GaHfTa2N2 (P63/mmc)
functional: r²SCAN
enthalpy of formation: -1.08 eV atom⁻¹

Mg2IrH7 (Fm-3m, #225)
functional: r²SCAN
enthalpy of formation: -0.22 eV atom⁻¹

RaMg2Sb2 (P-3m1, #164)
functional: r2SCAN+rVV10
enthalpy of formation: -0.90 eV atom⁻¹

ordered Mg0.5Cd0.5Pt (P4/mmm, #123)
functional: r²SCAN
enthalpy of formation: -0.66 eV atom⁻¹

Nb2MoO7 (I-4m2, #119)
functional: r²SCAN
enthalpy of formation: -2.56 eV atom⁻¹

Ca3Ni2BN4 (P-4m2)
functional: r²SCAN
enthalpy of formation: -0.88 eV atom⁻¹

Ba5CaC12O12N12 (R32)
functional: r2SCAN+rVV10
enthalpy of formation: -1.42 eV atom⁻¹

diyttrium carbide electride
functional: r2SCAN+rVV10
enthalpy of formation: -0.43 eV atom⁻¹

LuPd3 (Pm-3m)
functional: r²SCAN
enthalpy of formation: -0.92 eV atom⁻¹

BeSnF4 (C2, #5)
functional: r²SCAN
enthalpy of formation: -2.94 eV atom⁻¹

YNiSi (I41md)
functional: GGA-PBEsol
enthalpy of formation: -0.85 eV atom⁻¹

CsCo2Sb2 (I4/mmm), no spin
functional: r²SCAN
enthalpy of formation: -0.09 eV atom⁻¹

ordered Zr0.75Ti0.25O2 (Fmm2, #42)
functional: r²SCAN
enthalpy of formation: -3.62 eV atom⁻¹

potassium azide (KN3) (P2/m, #10)
functional: r²SCAN
enthalpy of formation: -0.17 eV atom⁻¹
measured: KN3 (I4/mcm): formation enthalpy = -1.7 kJ/mol (298 K, tabulated standard enthalpy of formation)

CeCd2O2F4 (P-3m1, #164)
functional: r2SCAN+rVV10
enthalpy of formation: -2.80 eV atom⁻¹

W2AlB6 (R-3m, #166)
functional: r²SCAN
enthalpy of formation: -0.22 eV atom⁻¹

Al2TeO6 (P312, #149)
functional: r2SCAN+rVV10
enthalpy of formation: -2.33 eV atom⁻¹

KZn(SO4)Cl (P4/n, #85)
functional: GGA-PBEsol
enthalpy of formation: -1.65 eV atom⁻¹

HfZr3 (Pm-3m)
functional: r2SCAN+rVV10
enthalpy of formation: 0.08 eV atom⁻¹

Ga3SbSe2Br2 (Imm2, #44)
functional: HSE
enthalpy of formation: -0.67 eV atom⁻¹

LaMg2As2 (P-3m1)
functional: r²SCAN
enthalpy of formation: -1.12 eV atom⁻¹

gallium(III) selenide (Ga2Se3) (C2221, #20)
functional: HSE
enthalpy of formation: -0.68 eV atom⁻¹
measured: Ga2Se3 (phase not stated): formation enthalpy = -406 kJ/mol

SrTl (Pm-3m)
functional: r2SCAN+rVV10
enthalpy of formation: -0.53 eV atom⁻¹

NaPaPt4 (F-43m)
functional: r²SCAN
enthalpy of formation: -0.81 eV atom⁻¹